[rev-vdW-DF2] AlBN2 (space group Amm2, No. 38): electron band mass = 0.49 m0
[MACE-MPA-0 (machine-learned potential)] CsCl-type PdAl, under biaxial strain of -1% in the (110) plane: lowest ω_opt(Γ) (< 0 if imaginary) = 206.1 cm^-1
[PBE] FeCuIr4Se8 (space group F-43m, No. 216), +1% strain applied along the [001] axis (remark: not the ground state): average DOS within approximately ±0.4 eV of the Fermi level = 0.490 states/eV per atom, DOS spin polarization near EF = -15.90 %, largest local spin magnetic moment μ_spin = 3.013 μB, total energy per atom referenced to zero strain = 0.629 meV/atom, uniaxial stress (tension positive) = 0.995 GPa
[vdW-DF-cx] Sn2Ge2SSe7 (space group Cm): formation energy = -0.30 eV/atom
[PBEsol] Ba2ZnTeO6 (space group Fm-3m, No. 225) (remark: without LO-TO splitting): highest Γ-point phonon frequency = 678 cm^-1
[LDA (VWN)] 2H-WS2 (space group P6_3/mmc, No. 194), under biaxial strain of +3% in the (0001) plane: electron band mass = 0.43 m0
[PBE] Lu3Ni2Sn2 (space group Pbcm, No. 57): formation energy = -0.60 eV/atom
[optB88-vdW] PbSe (space group Fm-3m, No. 225), at the lattice parameters of PbS: bulk modulus K = 77 GPa; vs experiment: unstrained PbSe (Fm-3m): bulk modulus = 54.1 GPa
[LAK] ordered Ga0.8In0.2As (space group R3m, No. 160): calculated VBM–CBM gap = 0.55 eV; vs experiment: Ga0.8In0.2As (alloy, F-43m): band gap = 1.13 eV (film, 300 K, direct, epitaxial single crystal on (100) GaAs, n = 1e17 to 1e18 cm-3, electroreflectance)
[PBEsol] AuIn5S8 (space group F-43m, No. 216): formation energy = -0.52 eV/atom
[mBJ] GaAl2Sb2As (space group P3m1) (remark: doubtful: the gap is so narrow that the bands may be inverted): electron band mass = 0.07 m0
[r2SCAN] TiO2 (space group Fm-3m, No. 225), at the lattice parameters of ZrO2: electron band mass = 1.09 m0; vs experiment: unstrained TiO2 (anatase, I41/amd): electron mass = 1 m_e (smallest effective mass, slightly oxygen-deficient)
[PBEsol] WMoC2 (space group Pmm2): average DOS within approximately ±0.2 eV of the Fermi level = 0.186 states/eV per atom, mean Fermi velocity ⟨vF⟩ = 5.072 10⁵ m/s
[PBEsol] TaVO5 (space group Cmcm, No. 63), at the lattice parameters of TaNbO5: average nearest-neighbour interatomic distance = 1.880 Å, avg. NN distance at the V site (5 neighbors) = 1.861 Å
[PET-OMAD-S (machine-learned potential)] ordered Cd0.8Hg0.2S (space group P3m1, No. 156), ordered P3m1 structure with 10% unlike-atom pairs: formation energy = -0.54 eV/atom
[PBE] VPt3 (space group Pm-3m), on the lattice of VZn3: average nearest-neighbour interatomic distance = 2.707 Å, avg. NN distance at the Pt site (12 neighbors) = 2.707 Å